Computed values

DFT-r2SCAN predicts that AlMgPt6 (#225) (remark: without LO-TO splitting) has a highest phonon wavenumber at q = 0 (without LO–TO splitting) of 284 1/cm.
DFT-r2SCAN gives O4ScV (#13) (uniaxial strain ε = -2.4% along [010]) (remark: without LO-TO splitting) a highest phonon wavenumber at q = 0 (without LO–TO splitting) of 868 1/cm. When unstrained O4ScV (I41/a) is measured, the highest zone-centre phonon is 826.1 cm⁻¹ (powder, Raman).
PBEsol+D3(BJ) predicts that Cs2O (P42/mnm) has a volume per atom of 31.4 Å^3/atom. As measured, Cs2O (R-3m) has a volume of 33.10 Å³/atom (diffraction).
DFT-HSE06 gives FeGaInMn (#47) a bulk modulus B of 79 GPa.
DFT-PBEsol predicts that CaGa2N3PSi (#8) (remark: doubtful) has a harmonic mean of the directional hole effective masses of 1.402 m0.
SOGGA gives Bi2CrCuO6 (#12) a computed electronic band gap of 0.00 eV.
DFT-PBEsol gives Se3SnTe2Zn4 (#8) a conduction-band effective mass of 0.83 m0.
MACE-MPA-0 (machine-learned potential) gives ordered ZnSe0.75Te0.25 (#8) a volume per atom of 25.2 Å^3/atom.
DFT-r2SCAN gives Cd2HgS2Se (P1) (remark: without LO-TO splitting) a highest phonon wavenumber at q = 0 (without LO–TO splitting) of 327 1/cm.
PET-MAD-S 1.6 (machine-learned potential) gives Mg3Cd2HgS6 (P3m1) (remark: without LO-TO splitting) a highest phonon wavenumber at q = 0 (without LO–TO splitting) of 395 1/cm.
evGW0@r²SCAN predicts that CsRbLi2Te2 (P4mm) has a computed electronic band gap of 3.88 eV.
HSE03 gives ordered Ta1.5Nb0.5W (#123) a wavenumber of the lowest-lying optical phonon at the Brillouin zone centre (negative if imaginary) of 56.04 1/cm.